| compound | space group | system | theory | remark | mean atomic volume [Å³/atom] | measured |
|---|---|---|---|---|---|---|
| HfTaN | P3m1 | - | PBEsol | - | 14 | - |
| TiPtCoAl | F-43m | - | LDA | not the ground state; doubtful | 13 | - |
| tetragonal Ag₂BeSnTe₄ | I4̄2m, #121 | - | r2SCAN+D3(BJ)-ATM | - | 30 | - |
| Mn | R-3m | -2% biaxial strain parallel to (0001) | r2SCAN | - | 10 | unstrained Mn (I-43m): volume = 12.21 Å³/atom (298 K, diffraction) |